Simulation summary

tetragonal perovskite barium titanate, uniaxially strained by -2% along [100] | rigid-ion Morse (force field) (remark: doubtful) | average volume per atom: 13 Å³ per atom; vs expt.: unstrained BaTiO3 (P4mm): volume 12.81 Å³/atom (298 K, diffraction)
NbIr3 in Pm-3m | optB88-vdW | average volume per atom: 15 Å³ per atom; vs expt.: volume 14.75 Å³/atom (diffraction)
SnZnTe2 in I4/mcm | LDA | average volume per atom: 25 Å³ per atom
TaPbS2 in P6_3/mmc, -2.4% (0001) biaxial strain | PBE | average volume per atom: 21 Å³ per atom
AgAl3 in P4/mmm, -1% biaxial strain in the (001) plane | PET-OMAD-S (machine-learned potential) | average volume per atom: 16 Å³ per atom
HfZrSiGeO8 in I-4m2, -3% uniaxial strain along [110] | PBE | average volume per atom: 11 Å³ per atom
spinel cadmium indium selenide, uniaxially strained by +0.8% along [111] | PET-OMat-S (machine-learned potential) | average volume per atom: 28 Å³ per atom
AgCuO in Cmcm, -1.5% (100) biaxial strain | PBEsol | average volume per atom: 13 Å³ per atom
SiH in P-3m1, -2% (0001) biaxial strain | LDA | average volume per atom: 15 Å³ per atom; vs expt.: unstrained SiH (P-3m1): volume 17.15 Å³/atom (diffraction)
ordered Ge0.5625Si0.4375 in P3m1, +1% (10-10) biaxial strain | MACE-MPA-0 (machine-learned potential) | average volume per atom: 22 Å³ per atom
alpha-tin in Fd-3m, +0.5% (111) biaxial strain | GFN1-xTB (tight binding) | average volume per atom: 35 Å³ per atom; vs expt.: unstrained Sn (Fd-3m): volume 34.19 Å³/atom (diffraction)
ordered PtGe0.25Si0.75 in Pm | LDA | average volume per atom: 15 Å³ per atom
PbCd3Se4 in R3m | PET-MAD-S 1.6 (machine-learned potential) | average volume per atom: 31 Å³ per atom
NbTi3O8 in P2/m | MACE-MPA-0 (machine-learned potential) | average volume per atom: 11 Å³ per atom
Cd3Hg3SSe5 in P3m1 | MACE-MPA-0+D3(BJ) (machine-learned potential) | average volume per atom: 29 Å³ per atom
HfZr3N4 in C2/m | PBE | average volume per atom: 12 Å³ per atom
rutile tin dioxide | r2SCAN | average volume per atom: 12 Å³ per atom; vs expt.: volume 11.91 Å³/atom (diffraction)
Hf3Ni2Si3 in Cmcm, +1.6% (010) biaxial strain | SevenNet-0 (machine-learned potential) | average volume per atom: 15 Å³ per atom; vs expt.: unstrained Hf3Ni2Si3 (Cmcm): volume 15.35 Å³/atom (diffraction)
MnFeCo3Ni3 in P-4m2, +1.2% biaxial strain in the (001) plane | MEAM (force field) | average volume per atom: 11 Å³ per atom
GaAl2N2As in Imm2 | PBE | average volume per atom: 14 Å³ per atom
ordered Ge0.2Si0.8C in P3m1 | PBEsol | average volume per atom: 11 Å³ per atom
Ir2PdNiSi4 in Pm | PBEsol | average volume per atom: 14 Å³ per atom
PtCu5 in Cmmm | PET-OMAD-S (machine-learned potential) | average volume per atom: 12 Å³ per atom
4H hexagonal silver, initial space group P63/mmc | PET-OMAD-S (machine-learned potential) | average volume per atom: 17 Å³ per atom; vs expt.: volume 18.04 Å³/atom (diffraction)
L10 NiFe in P4/mmm, -0.5% (001) biaxial strain | PET-OMat-S (machine-learned potential) | average volume per atom: 11 Å³ per atom; vs expt.: unstrained NiFe (P4/mmm): volume 11.49 Å³/atom (diffraction)
cubic strontium titanate in Pm-3m, uniaxially strained by +0.8% along [111] | rigid-ion Morse (force field) | average volume per atom: 12 Å³ per atom; vs expt.: unstrained SrTiO3 (Pm-3m): volume 11.91 Å³/atom (diffraction)
silver chloride in P6_3mc | PBE | average volume per atom: 28 Å³ per atom; vs expt.: AgCl (Fm-3m): volume 21.33 Å³/atom (diffraction)
FeNi5 in P-3m1 | EAM (force field) | average volume per atom: 11 Å³ per atom
lanthanum ferrite in R-3c, 3 GPa | MACE-MPA-0 (machine-learned potential) | average volume per atom: 12 Å³ per atom; vs expt.: LaFeO3 (Pnma) at ambient pressure: volume 12.10 Å³/atom (50 K, diffraction)
CaMn4O8 in R-3m, -0.5% (0001) biaxial strain | SevenNet-0 (machine-learned potential) | average volume per atom: 13 Å³ per atom
niobium in Im-3m | rSCAN | average volume per atom: 18 Å³ per atom; vs expt.: volume 18.07 Å³/atom (diffraction)
GeWO5 in I4mm | PBEsol | average volume per atom: 16 Å³ per atom